NiCoFe (space group #107) by DFT-PBEsol => elastic stiffness c12 116.2 GPa, elastic stiffness c13 164.1 GPa, elastic stiffness c33 296.0 GPa, elastic stiffness c44 121.4 GPa, maximum spin magnetic moment on a single atom 2.494 Bohr magnetons
Co2Ag (space group I4/mmm) by DFT-PBEsol => elastic stiffness c12 91.89 GPa, elastic stiffness c13 146.5 GPa, elastic stiffness c33 209.9 GPa, elastic stiffness c44 94.40 GPa, maximum spin magnetic moment on a single atom 1.629 Bohr magnetons, Hill-averaged Poisson ratio 0.319
NiCo<sub>3</sub> (space group #123) by DFT-PBEsol => elastic stiffness c12 87.82 GPa, elastic stiffness c13 195.0 GPa, elastic stiffness c33 326.9 GPa, elastic stiffness c44 165.9 GPa, maximum spin magnetic moment on a single atom 1.633 Bohr magnetons, Hill-averaged Poisson ratio 0.297
SnFe<sub>3</sub> (space group #225) by DFT-PBEsol => elastic stiffness c12 163.3 GPa, elastic stiffness c44 112.7 GPa, maximum spin magnetic moment on a single atom 2.587 Bohr magnetons, Hill-averaged Poisson ratio 0.367; vs expt.: SnFe3 (P63/mmc): ordered moment 2.2 μB (for Fe, saturation magnetisation)
PdNi (space group P-6m2) by DFT-PBEsol => elastic stiffness c12 161.9 GPa, elastic stiffness c13 153.5 GPa, elastic stiffness c33 324.5 GPa, elastic stiffness c44 53.94 GPa, maximum spin magnetic moment on a single atom 0.806 Bohr magnetons, Hill-averaged Poisson ratio 0.359
Ni<sub>2</sub>FeMn (space group #123) by DFT-PBE => elastic stiffness c12 46.39 GPa, elastic stiffness c13 144.2 GPa, elastic stiffness c33 234.1 GPa, elastic stiffness c44 107.5 GPa, maximum spin magnetic moment on a single atom 3.385 Bohr magnetons, Hill-averaged Poisson ratio 0.300
Mn2CoNi (space group P4/mmm) by DFT-PBEsol => elastic stiffness c12 166.7 GPa, elastic stiffness c13 134.2 GPa, elastic stiffness c33 261.7 GPa, elastic stiffness c44 114.9 GPa, maximum spin magnetic moment on a single atom 3.174 Bohr magnetons, Hill-averaged Poisson ratio 0.294
fcc cobalt by DFT (LDA) => elastic stiffness c12 221.5 GPa, elastic stiffness c44 171.8 GPa, Hill-averaged Poisson ratio 0.303, isotropic aggregate V<sub>P</sub> 6.692 km s⁻¹, transverse wave speed c<sub>T</sub> in a polycrystalline solid 3.556 km s⁻¹, Debye temperature from elastic constants 547.6 K; vs expt.: C12 160 GPa (298 K), C44 92 GPa (298 K), Poisson's ratio 0.337 (β (fcc), 298 K), Debye temperature 410 K (cubic); Co (P63/mmc): longitudinal speed of sound 5.88 km/s (293 K), transverse speed of sound 3000 m/s, or 3 km/s